Relaxed structures from a DFT study of C on Mo's site in MoTe2 (P63/mmc)

They can include metastable forms and reference structures, such as a clean host or a free molecule. Learned potentials proposed many of the starting structures, and made any amorphous part.

A periodic cell (CMo17Te36), relaxed in r2SCAN+rVV10 with forces of up to 0.14 eV/Å left:
54
Lattice="10.6266 0 0 5.3133 9.2029 0 0 0 14.1809" pbc="T T T"
Te 8.925 7.197 1.645
Te 1.815 0.967 1.739
Te 5.38 1.034 1.725
Te 7.039 4.108 1.717
Te 12.383 7.237 1.659
Te 3.398 4.043 1.794
Te 10.5 4.21 1.829
Te 5.297 7.071 1.795
Te 9.107 1.279 1.875
Mo 3.571 1.931 3.542
Mo 7.085 2.128 3.548
Mo 5.258 4.989 3.546
Mo 8.661 5.282 3.545
Mo 12.306 5.288 3.546
Mo 7.264 8.141 3.542
Mo 10.674 8.213 3.545
Mo 14.048 8.233 3.544
C 5.356 8.589 3.566
Te 9.11 1.286 5.205
Te 1.797 0.976 5.332
Te 3.396 4.041 5.296
Te 10.503 4.221 5.279
Te 5.297 7.066 5.3
Te 5.373 1.032 5.364
Te 7.042 4.107 5.377
Te 8.924 7.198 5.442
Te 12.383 7.239 5.429
Te 3.539 2.075 8.835
Te 7.088 2.079 8.84
Te 10.63 2.083 8.843
Te 5.298 5.146 8.843
Te 8.848 5.145 8.841
Te 12.39 5.148 8.836
Te 7.079 8.211 8.837
Te 14.171 8.223 8.838
Te 10.628 8.219 8.854
Mo 1.779 1.055 10.634
Mo 5.316 1.07 10.636
Mo 8.863 1.064 10.636
Mo 3.53 4.121 10.636
Mo 7.08 4.128 10.634
Mo 10.626 4.135 10.636
Mo 5.311 7.198 10.635
Mo 8.849 7.191 10.634
Mo 12.41 7.193 10.637
Te 3.538 2.074 12.437
Te 7.09 2.08 12.432
Te 10.632 2.082 12.428
Te 5.299 5.146 12.427
Te 8.847 5.145 12.429
Te 12.39 5.145 12.436
Te 7.079 8.211 12.431
Te 10.626 8.215 12.419
Te 14.172 8.222 12.433

A periodic cell (CMo17Te36, net moment 2 μB), relaxed in r2SCAN+rVV10 with forces of up to 0.13 eV/Å left:
54
Lattice="10.6266 0 0 5.3133 9.2029 0 0 0 14.1809" pbc="T T T"
Te 8.925 7.221 1.648
Te 12.377 7.236 1.634
Te 5.358 1.019 1.696
Te 7.087 4.096 1.727
Te 1.783 1.061 1.779
Te 8.949 1.165 1.81
Te 3.434 4.063 1.792
Te 5.316 7.07 1.799
Te 10.572 4.196 1.87
Mo 3.618 1.95 3.546
Mo 7.035 2.068 3.544
Mo 5.293 4.983 3.545
Mo 8.696 5.303 3.547
Mo 12.378 5.333 3.548
Mo 7.248 8.175 3.541
Mo 10.671 8.216 3.544
Mo 14.025 8.196 3.546
C 5.328 8.616 3.55
Te 10.57 4.204 5.227
Te 1.764 1.07 5.29
Te 8.95 1.169 5.276
Te 3.436 4.061 5.302
Te 5.317 7.071 5.286
Te 5.359 1.018 5.393
Te 7.088 4.092 5.361
Te 8.921 7.227 5.44
Te 12.377 7.241 5.458
Te 3.538 2.075 8.837
Te 7.085 2.079 8.84
Te 10.626 2.079 8.844
Te 5.304 5.147 8.846
Te 8.85 5.145 8.839
Te 12.391 5.146 8.835
Te 7.079 8.214 8.839
Te 14.172 8.218 8.838
Te 10.627 8.218 8.854
Mo 1.778 1.057 10.637
Mo 5.317 1.072 10.639
Mo 8.858 1.06 10.636
Mo 3.535 4.124 10.636
Mo 7.087 4.128 10.637
Mo 10.627 4.136 10.634
Mo 5.315 7.2 10.637
Mo 8.851 7.192 10.636
Mo 12.412 7.191 10.636
Te 3.536 2.075 12.438
Te 7.088 2.079 12.436
Te 10.626 2.081 12.428
Te 5.304 5.146 12.427
Te 8.852 5.144 12.433
Te 12.39 5.143 12.434
Te 7.079 8.213 12.435
Te 10.627 8.213 12.421
Te 14.17 8.217 12.434

A periodic cell (CMo17Te36, net moment 4 μB), relaxed in r2SCAN+rVV10 with forces of up to 0.16 eV/Å left:
54
Lattice="10.6266 0 0 5.3133 9.2029 0 0 0 14.1809" pbc="T T T"
Te 12.365 7.244 1.615
Te 8.907 7.26 1.636
Te 5.326 1.018 1.702
Te 1.75 1.069 1.781
Te 8.901 1.1 1.786
Te 3.46 4.071 1.789
Te 7.144 4.082 1.775
Te 5.314 7.072 1.786
Te 10.601 4.224 1.87
Mo 3.582 1.968 3.544
Mo 7.04 1.99 3.544
Mo 5.302 5.01 3.545
Mo 8.804 5.367 3.544
Mo 12.398 5.359 3.546
Mo 7.223 8.178 3.544
Mo 10.653 8.212 3.545
Mo 14.009 8.164 3.545
C 5.304 8.606 3.551
Te 10.6 4.22 5.217
Te 1.755 1.065 5.313
Te 8.903 1.102 5.302
Te 3.46 4.069 5.301
Te 7.145 4.08 5.313
Te 5.315 7.069 5.306
Te 5.329 1.017 5.387
Te 12.366 7.243 5.476
Te 8.906 7.258 5.453
Te 3.536 2.077 8.837
Te 7.085 2.077 8.838
Te 10.624 2.08 8.844
Te 5.31 5.145 8.842
Te 8.853 5.146 8.836
Te 12.392 5.145 8.835
Te 7.078 8.215 8.839
Te 14.172 8.216 8.838
Te 10.626 8.217 8.854
Mo 1.777 1.059 10.636
Mo 5.316 1.073 10.637
Mo 8.857 1.059 10.636
Mo 3.538 4.125 10.636
Mo 7.091 4.126 10.636
Mo 10.628 4.137 10.635
Mo 5.316 7.197 10.636
Mo 8.851 7.192 10.636
Mo 12.411 7.191 10.636
Te 3.536 2.077 12.437
Te 7.087 2.076 12.437
Te 10.624 2.082 12.427
Te 5.309 5.144 12.428
Te 8.853 5.146 12.434
Te 12.392 5.145 12.434
Te 7.078 8.214 12.432
Te 10.626 8.216 12.421
Te 14.171 8.216 12.433

A periodic cell (CMo17Te36, charge +2), relaxed in r2SCAN+rVV10 with forces of up to 0.20 eV/Å left:
54
Lattice="10.6266 0 0 5.3133 9.2029 0 0 0 14.1809" pbc="T T T"
Te 12.368 7.24 1.607
Te 8.918 7.263 1.608
Te 5.32 1.002 1.684
Te 3.488 4.08 1.738
Te 7.117 4.089 1.734
Te 5.322 7.047 1.807
Te 1.736 1.096 1.863
Te 8.918 1.146 1.903
Te 10.596 4.144 2.098
Mo 3.63 2.022 3.547
Mo 5.304 4.94 3.549
Mo 8.664 5.413 3.549
Mo 7.259 8.171 3.546
Mo 10.649 8.195 3.55
C 5.323 8.537 3.548
Mo 6.963 2.044 3.555
Mo 12.54 5.385 3.55
Mo 14.004 8.165 3.551
Te 10.597 4.145 4.995
Te 1.733 1.093 5.24
Te 8.905 1.142 5.208
Te 5.325 7.046 5.29
Te 5.308 0.999 5.418
Te 3.488 4.077 5.357
Te 7.118 4.09 5.367
Te 12.368 7.241 5.496
Te 8.913 7.266 5.488
Te 3.535 2.08 8.838
Te 7.083 2.081 8.839
Te 10.622 2.08 8.835
Te 5.308 5.149 8.837
Te 8.853 5.146 8.839
Te 12.393 5.145 8.837
Te 7.076 8.215 8.839
Te 14.173 8.215 8.833
Te 10.629 8.219 8.851
Mo 1.767 1.065 10.632
Mo 5.317 1.071 10.632
Mo 8.863 1.061 10.629
Mo 3.543 4.131 10.631
Mo 7.085 4.133 10.632
Mo 10.629 4.128 10.628
Mo 5.315 7.197 10.632
Mo 8.857 7.196 10.632
Mo 12.411 7.193 10.632
Te 3.535 2.079 12.425
Te 7.086 2.081 12.424
Te 10.619 2.083 12.423
Te 5.308 5.149 12.426
Te 8.854 5.145 12.423
Te 12.39 5.143 12.424
Te 7.077 8.214 12.424
Te 10.631 8.216 12.415
Te 14.172 8.217 12.426

A periodic cell (CMo17Te36, charge -2), relaxed in r2SCAN+rVV10 with forces of up to 0.18 eV/Å left:
54
Lattice="10.6266 0 0 5.3133 9.2029 0 0 0 14.1809" pbc="T T T"
Te 8.764 0.959 1.593
Te 5.262 0.995 1.684
Te 5.345 7.104 1.748
Te 12.34 7.132 1.697
Te 7.063 4.138 1.76
Te 8.85 7.159 1.781
Te 3.475 4.054 1.852
Te 1.637 1.017 2.022
Te 10.558 3.981 2.008
C 10.375 1.904 2.717
Mo 14.166 8.102 3.45
Mo 7.014 2.061 3.452
Mo 3.634 1.959 3.611
Mo 5.29 5.102 3.574
Mo 8.779 5.173 3.615
Mo 12.361 5.228 3.612
Mo 7.083 8.068 3.614
Mo 10.64 8.203 3.566
Te 9.373 1.316 4.669
Te 3.495 4.068 5.342
Te 1.895 0.939 5.443
Te 5.414 1.017 5.393
Te 7.058 4.061 5.351
Te 10.617 4.228 5.439
Te 5.269 7.144 5.365
Te 8.901 7.186 5.407
Te 12.44 7.256 5.378
Te 3.551 2.049 8.82
Te 7.097 2.045 8.849
Te 10.619 2.042 8.826
Te 5.315 5.115 8.822
Te 8.852 5.11 8.816
Te 12.405 5.118 8.82
Te 7.084 8.171 8.821
Te 10.636 8.187 8.832
Te 14.179 8.191 8.846
Mo 1.782 1.027 10.61
Mo 5.317 1.032 10.633
Mo 3.55 4.097 10.633
Mo 7.089 4.104 10.633
Mo 10.631 4.1 10.614
Mo 5.325 7.155 10.635
Mo 8.865 7.154 10.621
Mo 12.408 7.16 10.63
Mo 8.87 1.031 10.652
Te 3.535 2.043 12.425
Te 7.081 2.052 12.434
Te 10.647 2.055 12.423
Te 5.312 5.11 12.435
Te 8.864 5.113 12.426
Te 12.394 5.109 12.424
Te 7.096 8.187 12.418
Te 10.627 8.177 12.422
Te 14.174 8.171 12.432

A periodic cell (CMo17Te36, charge -1, net moment 1 μB), relaxed in r2SCAN+rVV10 with forces of up to 0.12 eV/Å left:
54
Lattice="10.6266 0 0 5.3133 9.2029 0 0 0 14.1809" pbc="T T T"
Te 1.81 0.992 1.714
Te 5.371 1.035 1.727
Te 7.065 4.099 1.744
Te 8.916 7.183 1.669
Te 12.38 7.239 1.665
Te 9.043 1.226 1.835
Te 3.404 4.049 1.802
Te 10.54 4.186 1.817
Te 5.291 7.08 1.794
Mo 3.572 1.928 3.539
Mo 5.267 5.004 3.549
Mo 12.301 5.293 3.547
Mo 7.242 8.162 3.536
Mo 7.071 2.088 3.558
Mo 8.708 5.267 3.567
Mo 10.67 8.216 3.55
Mo 14.032 8.218 3.557
C 5.337 8.629 3.561
Te 1.763 1.029 5.328
Te 8.986 1.192 5.314
Te 3.4 4.041 5.287
Te 10.539 4.223 5.341
Te 5.295 7.078 5.301
Te 5.35 1.032 5.374
Te 7.052 4.101 5.37
Te 8.9 7.213 5.426
Te 12.369 7.224 5.437
Te 3.54 2.075 8.837
Te 7.087 2.079 8.841
Te 10.632 2.083 8.847
Te 5.299 5.147 8.848
Te 8.848 5.146 8.838
Te 12.392 5.147 8.835
Te 7.079 8.213 8.838
Te 14.172 8.223 8.839
Te 10.625 8.218 8.858
Mo 1.785 1.052 10.639
Mo 5.316 1.071 10.641
Mo 8.859 1.062 10.638
Mo 3.531 4.12 10.641
Mo 7.085 4.127 10.638
Mo 10.626 4.141 10.637
Mo 5.313 7.2 10.64
Mo 8.845 7.188 10.638
Mo 12.411 7.191 10.639
Te 3.54 2.073 12.445
Te 7.091 2.079 12.439
Te 10.632 2.083 12.43
Te 5.302 5.145 12.43
Te 8.849 5.143 12.437
Te 12.391 5.145 12.441
Te 7.081 8.211 12.44
Te 10.626 8.213 12.422
Te 14.171 8.223 12.438

A periodic cell (CMo17Te36, charge -1, net moment 3 μB), relaxed in r2SCAN+rVV10:
54
Lattice="10.6266 0 0 5.3133 9.2029 0 0 0 14.1809" pbc="T T T"
Te 12.372 7.241 1.623
Te 8.908 7.252 1.641
Te 5.326 1.003 1.667
Te 1.755 1.091 1.791
Te 8.887 1.121 1.805
Te 3.465 4.067 1.799
Te 7.136 4.078 1.784
Te 5.323 7.079 1.784
Te 10.603 4.181 1.889
Mo 3.632 1.944 3.544
Mo 6.981 1.972 3.546
Mo 5.307 5.019 3.544
Mo 8.791 5.378 3.544
Mo 12.412 5.379 3.544
Mo 7.238 8.192 3.543
Mo 10.651 8.23 3.545
Mo 14.012 8.175 3.546
C 5.313 8.608 3.551
Te 10.603 4.18 5.199
Te 1.75 1.093 5.296
Te 8.882 1.119 5.289
Te 3.463 4.066 5.288
Te 7.137 4.078 5.305
Te 5.324 7.076 5.307
Te 5.322 1.002 5.423
Te 8.906 7.252 5.447
Te 12.37 7.238 5.466
Te 3.537 2.079 8.837
Te 7.086 2.079 8.837
Te 10.625 2.083 8.842
Te 5.309 5.145 8.841
Te 8.852 5.145 8.834
Te 12.394 5.143 8.833
Te 7.077 8.217 8.837
Te 14.173 8.22 8.836
Te 10.627 8.217 8.859
Mo 1.776 1.058 10.636
Mo 5.316 1.073 10.639
Mo 8.855 1.06 10.635
Mo 3.536 4.124 10.637
Mo 7.089 4.126 10.636
Mo 10.627 4.138 10.635
Mo 5.314 7.197 10.636
Mo 8.845 7.189 10.636
Mo 12.413 7.187 10.635
Te 3.536 2.078 12.438
Te 7.089 2.078 12.438
Te 10.625 2.083 12.43
Te 5.309 5.145 12.431
Te 8.852 5.144 12.437
Te 12.394 5.143 12.437
Te 7.077 8.216 12.434
Te 10.627 8.212 12.415
Te 14.173 8.219 12.434

A periodic cell (CMo17Te36, charge +1, net moment 1 μB), relaxed in r2SCAN+rVV10 with forces of up to 0.15 eV/Å left:
54
Lattice="10.6266 0 0 5.3133 9.2029 0 0 0 14.1809" pbc="T T T"
Te 8.928 7.223 1.631
Te 12.378 7.238 1.637
Te 5.35 1.017 1.693
Te 7.084 4.096 1.73
Te 1.789 1.029 1.786
Te 3.443 4.069 1.772
Te 5.309 7.056 1.788
Te 9.013 1.215 1.9
Te 10.547 4.183 1.916
Mo 3.601 1.967 3.539
Mo 5.29 4.974 3.546
Mo 12.393 5.325 3.547
Mo 7.262 8.157 3.54
Mo 10.665 8.212 3.546
Mo 14.027 8.193 3.548
C 5.34 8.554 3.546
Mo 7.009 2.079 3.552
Mo 8.686 5.341 3.553
Te 8.999 1.212 5.196
Te 10.548 4.197 5.191
Te 1.76 1.045 5.28
Te 3.44 4.063 5.314
Te 5.313 7.057 5.299
Te 5.333 1.015 5.397
Te 7.081 4.097 5.37
Te 8.919 7.236 5.46
Te 12.375 7.237 5.458
Te 3.536 2.078 8.839
Te 7.087 2.08 8.84
Te 10.626 2.081 8.84
Te 5.302 5.147 8.841
Te 8.851 5.146 8.841
Te 12.392 5.146 8.838
Te 7.078 8.215 8.841
Te 14.173 8.221 8.838
Te 10.629 8.219 8.857
Mo 1.772 1.06 10.636
Mo 5.316 1.071 10.636
Mo 8.863 1.063 10.634
Mo 3.536 4.126 10.636
Mo 7.082 4.13 10.634
Mo 10.627 4.13 10.633
Mo 5.312 7.197 10.635
Mo 8.851 7.194 10.635
Mo 12.411 7.193 10.636
Te 3.537 2.077 12.434
Te 7.089 2.082 12.429
Te 10.626 2.083 12.43
Te 5.304 5.147 12.428
Te 8.851 5.144 12.427
Te 12.39 5.144 12.432
Te 7.078 8.213 12.429
Te 10.629 8.216 12.415
Te 14.173 8.221 12.432

A periodic cell (CMo17Te36, charge +1, net moment 3 μB), relaxed in r2SCAN+rVV10 with forces of up to 0.13 eV/Å left:
54
Lattice="10.6266 0 0 5.3133 9.2029 0 0 0 14.1809" pbc="T T T"
Te 12.361 7.239 1.621
Te 8.915 7.264 1.625
Te 5.321 1.017 1.684
Te 1.765 1.039 1.791
Te 3.456 4.068 1.783
Te 7.127 4.092 1.769
Te 5.309 7.058 1.771
Te 8.969 1.155 1.875
Te 10.564 4.206 1.898
Mo 3.58 1.968 3.547
Mo 7.002 2.007 3.544
Mo 5.292 5.005 3.546
Mo 12.39 5.343 3.548
Mo 8.787 5.395 3.545
Mo 7.239 8.162 3.545
Mo 10.657 8.225 3.546
Mo 14.015 8.161 3.544
C 5.318 8.543 3.547
Te 8.974 1.161 5.209
Te 10.565 4.203 5.192
Te 1.766 1.035 5.302
Te 3.457 4.067 5.311
Te 7.129 4.089 5.319
Te 5.31 7.057 5.318
Te 5.324 1.017 5.407
Te 12.366 7.243 5.471
Te 8.916 7.261 5.465
Te 3.536 2.078 8.839
Te 7.087 2.079 8.841
Te 10.625 2.082 8.84
Te 5.309 5.145 8.84
Te 8.852 5.146 8.84
Te 12.392 5.146 8.837
Te 7.077 8.214 8.843
Te 14.173 8.22 8.841
Te 10.627 8.219 8.859
Mo 1.771 1.062 10.636
Mo 5.316 1.073 10.637
Mo 8.861 1.064 10.636
Mo 3.539 4.127 10.635
Mo 7.086 4.129 10.636
Mo 10.628 4.132 10.634
Mo 5.314 7.194 10.636
Mo 8.85 7.192 10.636
Mo 12.41 7.192 10.636
Te 3.536 2.079 12.433
Te 7.088 2.08 12.433
Te 10.625 2.084 12.43
Te 5.308 5.146 12.43
Te 8.853 5.146 12.431
Te 12.392 5.144 12.431
Te 7.077 8.215 12.428
Te 10.627 8.218 12.415
Te 14.173 8.221 12.431

A periodic cell (CMo17Te36, charge +2), relaxed in HSE06 with forces of up to 0.11 eV/Å left:
54
Lattice="10.6266 0 0 5.3133 9.2029 0 0 0 14.1809" pbc="T T T"
Te 12.371 7.244 1.624
Te 8.909 7.267 1.627
Te 5.32 1.005 1.728
Te 3.489 4.083 1.757
Te 7.109 4.087 1.75
Te 5.321 7.041 1.823
Te 1.719 1.088 1.877
Te 8.932 1.128 1.903
Te 10.596 4.139 2.169
Mo 3.594 2.028 3.546
Mo 5.305 4.941 3.546
Mo 8.644 5.433 3.546
Mo 12.554 5.412 3.547
Mo 7.255 8.177 3.546
Mo 10.652 8.18 3.547
Mo 14.006 8.17 3.547
C 5.322 8.505 3.547
Mo 7.006 2.051 3.55
Te 10.597 4.141 4.922
Te 1.72 1.085 5.222
Te 8.927 1.127 5.194
Te 3.489 4.082 5.333
Te 7.11 4.088 5.344
Te 5.322 7.04 5.269
Te 5.314 1.004 5.368
Te 12.372 7.244 5.471
Te 8.908 7.266 5.465
Te 3.536 2.081 8.863
Te 7.086 2.081 8.863
Te 10.623 2.083 8.862
Te 5.308 5.149 8.867
Te 8.855 5.146 8.864
Te 12.392 5.146 8.863
Te 7.077 8.218 8.866
Te 10.629 8.219 8.877
Te 14.173 8.219 8.861
Mo 1.769 1.065 10.635
Mo 5.316 1.071 10.634
Mo 8.862 1.063 10.633
Mo 3.54 4.129 10.635
Mo 7.087 4.131 10.634
Mo 10.628 4.129 10.633
Mo 5.314 7.199 10.634
Mo 8.855 7.195 10.634
Mo 12.409 7.194 10.634
Te 3.537 2.08 12.406
Te 7.087 2.081 12.404
Te 10.622 2.085 12.404
Te 5.309 5.149 12.402
Te 8.856 5.146 12.404
Te 12.39 5.145 12.405
Te 7.078 8.216 12.403
Te 10.629 8.217 12.392
Te 14.173 8.219 12.406

A periodic cell (CMo17Te36, charge +1, net moment 1 μB), relaxed in HSE06 with forces of up to 0.23 eV/Å left:
54
Lattice="10.6266 0 0 5.3133 9.2029 0 0 0 14.1809" pbc="T T T"
Te 8.928 7.24 1.642
Te 5.347 1.012 1.714
Te 12.376 7.246 1.651
Te 1.79 1.017 1.815
Te 3.431 4.061 1.805
Te 7.087 4.094 1.757
Te 5.311 7.047 1.812
Te 9.021 1.208 1.926
Te 10.54 4.209 1.938
Mo 3.594 1.951 3.54
Mo 7.015 2.063 3.549
Mo 5.282 4.972 3.546
Mo 12.375 5.34 3.547
Mo 7.258 8.15 3.541
Mo 10.669 8.206 3.546
Mo 14.031 8.186 3.547
C 5.34 8.537 3.546
Mo 8.696 5.371 3.551
Te 9.011 1.204 5.171
Te 10.541 4.221 5.168
Te 1.769 1.028 5.254
Te 3.43 4.056 5.283
Te 7.085 4.094 5.34
Te 5.314 7.047 5.276
Te 5.336 1.012 5.376
Te 12.375 7.246 5.443
Te 8.921 7.252 5.448
Te 3.537 2.078 8.863
Te 7.086 2.081 8.864
Te 10.626 2.081 8.866
Te 5.304 5.147 8.867
Te 8.851 5.147 8.864
Te 12.392 5.147 8.862
Te 7.079 8.215 8.865
Te 10.629 8.218 8.875
Te 14.172 8.22 8.863
Mo 1.774 1.061 10.636
Mo 5.316 1.07 10.636
Mo 8.862 1.064 10.635
Mo 3.536 4.126 10.636
Mo 7.085 4.13 10.634
Mo 10.628 4.132 10.634
Mo 5.314 7.199 10.635
Mo 8.854 7.195 10.635
Mo 12.409 7.195 10.636
Te 3.537 2.078 12.41
Te 7.088 2.082 12.406
Te 10.626 2.083 12.404
Te 5.305 5.148 12.403
Te 8.851 5.146 12.405
Te 12.391 5.146 12.408
Te 7.079 8.214 12.406
Te 10.628 8.216 12.397
Te 14.172 8.22 12.407

A periodic cell (CMo17Te36), relaxed in HSE06 with forces of up to 0.23 eV/Å left:
54
Lattice="10.6266 0 0 5.3133 9.2029 0 0 0 14.1809" pbc="T T T"
Te 7.036 4.106 1.733
Te 8.929 7.198 1.665
Te 12.382 7.245 1.675
Te 1.824 0.953 1.766
Te 5.384 1.027 1.75
Te 3.382 4.035 1.822
Te 5.297 7.064 1.821
Te 9.123 1.294 1.917
Te 10.491 4.229 1.857
Mo 3.573 1.918 3.542
Mo 7.088 2.135 3.547
Mo 5.247 4.978 3.545
Mo 8.64 5.288 3.545
Mo 12.303 5.306 3.546
Mo 7.263 8.13 3.544
Mo 10.674 8.204 3.545
Mo 14.054 8.235 3.546
C 5.36 8.58 3.563
Te 9.125 1.299 5.167
Te 10.493 4.238 5.246
Te 1.811 0.961 5.309
Te 5.379 1.026 5.34
Te 3.382 4.034 5.267
Te 5.297 7.059 5.272
Te 7.037 4.107 5.359
Te 8.928 7.198 5.423
Te 12.381 7.245 5.414
Te 3.539 2.076 8.859
Te 7.087 2.08 8.864
Te 10.63 2.083 8.867
Te 5.299 5.146 8.868
Te 8.848 5.146 8.863
Te 12.39 5.149 8.86
Te 7.08 8.211 8.861
Te 10.628 8.218 8.873
Te 14.171 8.222 8.863
Mo 1.78 1.056 10.634
Mo 5.317 1.069 10.636
Mo 8.862 1.065 10.636
Mo 3.531 4.122 10.636
Mo 7.083 4.129 10.634
Mo 10.626 4.136 10.635
Mo 5.313 7.2 10.635
Mo 8.852 7.193 10.635
Mo 12.408 7.195 10.636
Te 3.539 2.075 12.413
Te 7.088 2.081 12.408
Te 10.632 2.082 12.404
Te 5.3 5.146 12.402
Te 8.847 5.146 12.408
Te 12.39 5.146 12.411
Te 7.081 8.211 12.409
Te 10.627 8.215 12.399
Te 14.172 8.221 12.409

A periodic cell (CMo17Te36), relaxed in HSE06:
54
Lattice="10.6266 0 0 5.3133 9.2029 0 0 0 14.1809" pbc="T T T"
Te 5.357 1.021 1.741
Te 8.919 7.226 1.656
Te 12.38 7.242 1.672
Te 1.8 0.974 1.766
Te 3.4 4.039 1.823
Te 7.06 4.102 1.752
Te 5.301 7.067 1.815
Te 9.101 1.267 1.913
Te 10.505 4.221 1.855
Mo 3.562 1.924 3.546
Mo 7.063 2.084 3.545
Mo 5.262 4.994 3.544
Mo 8.708 5.336 3.543
Mo 12.31 5.303 3.546
Mo 7.251 8.149 3.545
Mo 10.673 8.202 3.545
Mo 14.05 8.219 3.546
C 5.349 8.565 3.554
Te 9.1 1.266 5.178
Te 10.506 4.22 5.234
Te 1.799 0.973 5.323
Te 3.401 4.039 5.268
Te 7.062 4.102 5.336
Te 5.302 7.064 5.275
Te 5.357 1.02 5.351
Te 8.919 7.224 5.432
Te 12.381 7.241 5.419
Te 3.539 2.077 8.859
Te 7.087 2.08 8.863
Te 10.63 2.083 8.867
Te 5.301 5.147 8.867
Te 8.85 5.146 8.864
Te 12.391 5.149 8.86
Te 7.08 8.212 8.862
Te 10.627 8.218 8.874
Te 14.171 8.223 8.863
Mo 1.779 1.056 10.634
Mo 5.316 1.07 10.636
Mo 8.861 1.064 10.636
Mo 3.532 4.123 10.636
Mo 7.083 4.128 10.635
Mo 10.627 4.135 10.636
Mo 5.313 7.199 10.636
Mo 8.851 7.192 10.636
Mo 12.408 7.195 10.636
Te 3.539 2.076 12.413
Te 7.088 2.08 12.409
Te 10.631 2.082 12.404
Te 5.302 5.147 12.404
Te 8.849 5.146 12.407
Te 12.391 5.147 12.411
Te 7.08 8.213 12.408
Te 10.627 8.217 12.399
Te 14.172 8.222 12.409

A periodic cell (CMo17Te36, charge -1, net moment 1 μB), relaxed in HSE06 with forces of up to 0.11 eV/Å left:
54
Lattice="10.6266 0 0 5.3133 9.2029 0 0 0 14.1809" pbc="T T T"
Te 1.796 0.993 1.743
Te 5.345 1.018 1.734
Te 8.909 7.223 1.678
Te 12.374 7.247 1.672
Te 9.002 1.174 1.847
Te 3.405 4.049 1.832
Te 7.098 4.085 1.789
Te 10.552 4.228 1.847
Te 5.299 7.066 1.821
Mo 3.567 1.923 3.54
Mo 12.312 5.324 3.546
Mo 7.227 8.162 3.539
Mo 10.665 8.207 3.549
Mo 7.049 2.025 3.555
Mo 5.271 5 3.551
Mo 8.753 5.335 3.564
Mo 14.032 8.193 3.552
C 5.325 8.603 3.556
Te 1.758 1.021 5.306
Te 8.976 1.162 5.271
Te 3.397 4.042 5.258
Te 7.09 4.084 5.325
Te 10.552 4.28 5.327
Te 5.304 7.066 5.277
Te 5.331 1.016 5.363
Te 8.899 7.246 5.42
Te 12.367 7.235 5.428
Te 3.539 2.078 8.863
Te 7.086 2.078 8.864
Te 10.629 2.083 8.872
Te 5.304 5.146 8.872
Te 8.85 5.147 8.86
Te 12.393 5.149 8.859
Te 7.081 8.214 8.864
Te 10.625 8.216 8.877
Te 14.171 8.22 8.864
Mo 1.783 1.056 10.641
Mo 5.316 1.071 10.641
Mo 8.857 1.062 10.639
Mo 3.533 4.123 10.641
Mo 7.09 4.126 10.639
Mo 10.628 4.143 10.638
Mo 5.315 7.202 10.64
Mo 8.849 7.19 10.64
Mo 12.41 7.193 10.64
Te 3.539 2.077 12.421
Te 7.088 2.079 12.416
Te 10.629 2.084 12.407
Te 5.306 5.145 12.407
Te 8.851 5.145 12.417
Te 12.392 5.148 12.418
Te 7.081 8.212 12.416
Te 10.626 8.213 12.403
Te 14.171 8.22 12.414

A periodic cell (CMo17Te36, charge -2), relaxed in HSE06 with forces of up to 0.14 eV/Å left:
54
Lattice="10.6266 0 0 5.3133 9.2029 0 0 0 14.1809" pbc="T T T"
Te 8.772 0.965 1.618
Te 5.259 0.994 1.719
Te 12.341 7.128 1.728
Te 7.061 4.139 1.782
Te 5.343 7.107 1.775
Te 8.849 7.158 1.806
Te 3.48 4.056 1.868
Te 1.628 1.019 2.042
Te 10.556 3.969 2.032
C 10.377 1.902 2.724
Mo 7.02 2.065 3.449
Mo 14.166 8.107 3.45
Mo 3.619 1.973 3.61
Mo 5.292 5.103 3.573
Mo 8.779 5.164 3.614
Mo 12.366 5.21 3.611
Mo 7.08 8.075 3.615
Mo 10.638 8.196 3.566
Te 9.372 1.318 4.648
Te 3.5 4.071 5.323
Te 7.061 4.059 5.327
Te 5.27 7.148 5.339
Te 12.438 7.249 5.35
Te 1.895 0.94 5.432
Te 5.41 1.016 5.357
Te 10.619 4.231 5.431
Te 8.895 7.181 5.378
Te 3.551 2.05 8.845
Te 10.621 2.042 8.847
Te 5.316 5.115 8.85
Te 8.853 5.112 8.842
Te 12.406 5.118 8.845
Te 7.085 8.174 8.845
Te 7.098 2.046 8.868
Te 10.635 8.186 8.855
Te 14.178 8.192 8.866
Mo 1.781 1.027 10.612
Mo 5.318 1.031 10.631
Mo 8.869 1.031 10.648
Mo 3.549 4.095 10.632
Mo 7.09 4.102 10.632
Mo 10.632 4.098 10.614
Mo 5.324 7.157 10.633
Mo 8.864 7.156 10.622
Mo 12.407 7.16 10.628
Te 3.537 2.044 12.401
Te 7.083 2.053 12.407
Te 10.646 2.054 12.399
Te 5.313 5.111 12.409
Te 8.866 5.114 12.401
Te 12.395 5.11 12.4
Te 7.095 8.187 12.395
Te 10.628 8.178 12.398
Te 14.175 8.173 12.406

A periodic cell (CMo17Te36, charge -2), relaxed in HSE06:
54
Lattice="10.6266 0 0 5.3133 9.2029 0 0 0 14.1809" pbc="T T T"
Te 8.794 0.981 1.618
Te 5.264 0.977 1.693
Te 12.337 7.144 1.699
Te 7.056 4.127 1.796
Te 5.334 7.1 1.788
Te 8.855 7.167 1.769
Te 3.455 4.043 1.894
Te 1.622 1.011 2.045
Te 10.544 3.972 2.042
C 10.39 1.911 2.73
Mo 7.022 2.023 3.449
Mo 14.143 8.126 3.45
Mo 3.655 1.921 3.614
Mo 5.28 5.09 3.579
Mo 8.782 5.216 3.61
Mo 12.343 5.274 3.614
Mo 7.11 8.059 3.612
Mo 10.637 8.188 3.565
Te 9.393 1.331 4.655
Te 7.069 4.046 5.309
Te 3.471 4.054 5.312
Te 5.266 7.148 5.325
Te 1.892 0.921 5.435
Te 5.431 0.998 5.377
Te 10.602 4.251 5.436
Te 8.902 7.191 5.407
Te 12.441 7.277 5.371
Te 10.622 2.042 8.845
Te 3.552 2.05 8.844
Te 5.315 5.113 8.849
Te 8.852 5.113 8.842
Te 12.407 5.117 8.844
Te 7.085 8.174 8.843
Te 7.098 2.046 8.866
Te 10.634 8.185 8.856
Te 14.178 8.192 8.864
Mo 1.781 1.026 10.609
Mo 5.318 1.03 10.63
Mo 8.868 1.03 10.646
Mo 3.548 4.094 10.632
Mo 7.09 4.1 10.632
Mo 10.633 4.098 10.612
Mo 5.323 7.158 10.631
Mo 8.862 7.158 10.623
Mo 12.407 7.16 10.629
Te 3.537 2.042 12.4
Te 7.084 2.052 12.406
Te 10.646 2.054 12.396
Te 5.313 5.112 12.408
Te 8.866 5.113 12.4
Te 12.394 5.109 12.399
Te 7.093 8.188 12.396
Te 10.627 8.178 12.396
Te 14.175 8.175 12.405
